Simulation summary

PBE predicts that trigonal NiFe5 (P-3m1) has a cell volume per atom of 11.8 Å³ per atom. PBE predicts that In2S3 (R-3c) (+1.6% biaxial strain in the (0001) plane) has a unit-cell parameter a of 6.769 Å, a lattice parameter c of 17.64 Å, a density of 4.638 g/cm3, an avg. NN distance r_NN of 2.615 Å, a shortest center-to-vertex distance in the S coordination polyhedron of 2.615 Å and a distance from sulfur to the furthest atom in its first coordination sphere of 2.749 Å. In experiments on unstrained In2S3 (I41/amd), the density is 4.63 g/cm³. In experiments on unstrained In2S3 (R-3c), a = 6.561, c = 17.57 Å (diffraction). r2SCAN+rVV10 predicts that monoclinic In2Sc2YN5 (Cm) (biaxial ε_∥ = -1%, (001) plane) has a conduction-band effective mass of 0.46 m0. EAM (force field) gives Fe6CoNi (P4/mmm) an incompressibility of 169 GPa. PBE+D3(BJ) gives hexagonal PbSi4C7 (P-6) (uniaxial [1-100] strain of +1.5%, laterally clamped) a ΔE vs. the undeformed cell of 4.755 meV/atom and a uniaxial normal stress (compression negative) of 7.588 GPa. HSE06 predicts that TiGe3O8 (Pmmm) (on the lattice of SnGe3O8) has a theoretical lowest direct band-gap energy E_dir of 2.454 eV. r2SCAN+SOC predicts that orthorhombic Pb3HgSTe3 (Pmm2) (remark: doubtful: it includes the strain energy of another functional's geometry) has an E_form of -0.33 eV per atom. LDA predicts that orthorhombic AlB3N3As (Pmm2) (remark: doubtful: it includes the strain energy of another functional's geometry) has an E_form of -0.53 eV per atom. LDA gives triclinic Hf4SO7 (P1) (under uniaxial strain of +1% in the [010] direction) a hole effective mass m_h* harmonically averaged over directions of 1.536 m0, a ΔE vs. the undeformed cell of 0.592 meV/atom and a uniaxial normal stress (compression negative) of 1.843 GPa. PBE+D3 gives KAg2BN2 (I4/mmm) (remark: doubtful) a density of states within about 0.2 eV of the Fermi energy of 0.069 states/eV per atom. Stillinger-Weber (force field) gives tetragonal ordered ZnS0.4Se0.4Te0.2 (I-4m2) an incompressibility of 84 GPa. PBE gives tetragonal Ba2SbI (P4/mmm) (biaxial ε_∥ = +2.4%, (001) plane) a lowest optical-branch frequency at the BZ center (negative for an imaginary mode) of 34.04 cm^-1. r²SCAN gives TiHfCN (P4/mmm) (remark: doubtful: it includes the strain energy of another functional's geometry) an E_form of -1.54 eV per atom. revPBE predicts that monoclinic Sn3Sr2BaO6 (C2) has a cell volume per atom of 19.6 Å³ per atom. PBEsol predicts that Ba2ZrTiO6 (Fm-3m) (+1% uniaxial strain along [001]) has a cell volume per atom of 13.6 Å³ per atom. r²SCAN gives monoclinic NiMnLa2O6 a net spin moment of 0.50 μB per atom. In the lab, it shows a saturation moment per atom of 0.496 μB (double perovskite, ceramic, low temperature). r²SCAN predicts that monoclinic BiV4O10 (C2/m) has a net spin moment of 0.20 μB per atom. rev-vdW-DF2 predicts that tetragonal TeI2 (P42/mnm) has a theoretical lowest direct band-gap energy E_dir of 0.701 eV. Stillinger-Weber (force field) predicts that tetragonal ordered Cd0.5Zn0.5S (P-4m2) (under uniaxial strain of +1% in the [110] direction) has a ΔE vs. the undeformed cell of 0.522 meV/atom and a uniaxial normal stress (compression negative) of 0.760 GPa. SevenNet-0 (machine-learned potential) predicts that cubic AlAgCoRu (F-43m) has an elastic stiffness constant C11 of 103.5 GPa, an elastic stiffness constant C12 of 131.6 GPa and an elastic stiffness constant C44 of 4.72 GPa. LDA gives monoclinic AlGa5As6 (Pm) a cell volume per atom of 22.2 Å³ per atom. HSE06@PBE gives Ga3AlP3As (Cm) (+1.6% biaxial strain in the (001) plane) a theoretical E_gap of 1.99 eV. GW (G0W0@PBEsol) gives YAlO3 (R-3c) a theoretical lowest direct band-gap energy E_dir of 7.281 eV. PBE predicts that trigonal ordered Ga0.5Al0.5N (P3m1) (P3m1 chemical order, 17% hetero-pairs) has a cell volume per atom of 11.2 Å³ per atom. SevenNet-0 (machine-learned potential) gives tetragonal PbCa6Sr (P4/mmm) (remark: without LO-TO splitting) an ω_max(Γ) of 155 cm^-1. PET-OMat-S (machine-learned potential) predicts that Al2Te3 (R3) has a cell volume per atom of 33.0 Å³ per atom. PBE+D3(BJ) gives BiSb3Se3Te3 (R3m) an E_form of -0.21 eV per atom. PBEsol gives Sn5Pb7Si4 (P3m1) an E_form of 0.33 eV per atom. PET-OMat-S (machine-learned potential) gives IrTe2 (Pnnm) an E_form of -0.23 eV per atom. GFN1-xTB (tight binding) gives orthorhombic ordered Ga0.8Al0.2As (Imm2) (remark: without LO-TO splitting) an ω_max(Γ) of 325 cm^-1. PBE+D3 predicts that orthorhombic SiS2 (Ibam) (under uniaxial strain of -2.25% in the [010] direction) has a hole effective mass m_h* harmonically averaged over directions of 1.553 m0, a ΔE vs. the undeformed cell of 0.282 meV/atom and a uniaxial normal stress (compression negative) of -0.157 GPa. PBEsol gives trigonal TiO2 (P3221) (biaxial ε_∥ = -1.5%, (0001) plane) a cell volume per atom of 19.5 Å³ per atom. As measured, unstrained TiO2 (P42/mnm) has a volume of 10.41 Å³/atom (diffraction).